First-principles data

[r²SCAN] CaZrHg6 (Fm-3m): calculated band gap = 0.0 eV
[r²SCAN] sodium sulfate (Na2SO4) (No. 63): magnetic moment = 0.0 μB/atom
[r²SCAN] NaZnVO4 (No. 7): formation energy = -2.2 eV/atom
[r²SCAN] MgBCH (No. 10): volume = 9 Å³/atom
[r2SCAN+rVV10] mercuric chloride (HgCl2) (No. 62): magnetic moment = 0.0 μB/atom
[r²SCAN] Li2CdSiO4 (No. 121): volume = 11 Å³/atom [lab value: Li2CdSiO4 (Pnma): volume = 11.11 Å³/atom (diffraction)]
[r²SCAN] Er3Th (No. 221) (remark: 4f moments left out; the magnetic order is undecided): magnetic moment = 0.1 μB/atom
[r2SCAN+rVV10 with independent particles and r2SCAN+rVV10's gap] Mg2HgTe3 (No. 156): electronic permittivity by independent particles = 7.42, spread of the onset of absorption between polarisations = 0.36 eV
[DFT-LDA] Li5S2Br (P3m1): depth of absorption at 30.4 nm by TDDFT = 386.9 nm, depth of absorption at 58.4 nm by TDDFT = 26.5 nm, reflectance at 30.4 nm by TDDFT = 0.10 %, reflectance at 58.4 nm by TDDFT = 3.9 %, depth of absorption at 30.4 nm over that at 58.4 nm = 14.6
[r²SCAN] LaPaO4 (No. 141): electronic permittivity = 5.17, lowest optical vibration at Γ = 73 cm⁻¹, highest vibration at Γ, with the longitudinal shift = 624 cm⁻¹, mean frequency of the polar vibrations = 221 cm⁻¹
[r²SCAN] IrPS (No. 31): density = 9.03 g/cm³, energy above competing phases = 46 meV/atom, cohesive energy = 5.33 eV/atom [lab value: IrPS (pyrite type): density = 9.4 g/cm³ (298 K, X-ray density)]
[r2SCAN+rVV10] NaLiZnTe2 (I-4m2): lowest optical vibration = 39 cm⁻¹, highest vibration at Γ, with the longitudinal shift = 356 cm⁻¹, frequency of Na in step with its own copies = 71 cm⁻¹
[r2SCAN+rVV10] Cs2SiH2Cl4 (No. 139): volume = 28 Å³/atom
[an independent-particle absorption spectrum (r2SCAN, shifted to HSE06's gap)] K34Cd5SiO24 (P31m): birefringence at 589 nm = 0.013, refractive index at 589 nm = 1.80, calculated height of the onset of absorption above the band gap = 0.02 eV
[r²SCAN] LiCuSn (No. 194): resistivity at 300 K = 15 μΩ cm
[r²SCAN] UZrC2 (R-3m): magnetic moment = 0.0 μB/atom
[r²SCAN] Y4GaGe2 (No. 122): formation energy = -0.8 eV/atom
[r²SCAN] vaesite (nickel disulfide): formation energy = -0.4 eV/atom [lab value: formation enthalpy = -124.9 kJ/mol (298 K)]
[r2SCAN+rVV10] Rb2CaCl4 (No. 139): formation energy = -2.5 eV/atom
[r²SCAN] SrRhP (P63/mmc): magnetic moment = 0.0 μB/atom
[r2SCAN+rVV10] tungsten trioxide (WO3) (No. 161): lowest optical vibration at Γ = 86 cm⁻¹, highest vibration at Γ, with the longitudinal shift = 1064 cm⁻¹, mean frequency of the polar vibrations = 118 cm⁻¹
[HSE] CuBO2 (No. 122): formation energy = -1.6 eV/atom
[optB86b-vdW] SrCaN (No. 12): volume = 26 Å³/atom
[isotropic Eliashberg theory in PBEsol] Zr3Sb (No. 223): superconducting temperature by isotropic Eliashberg theory = 11.6 K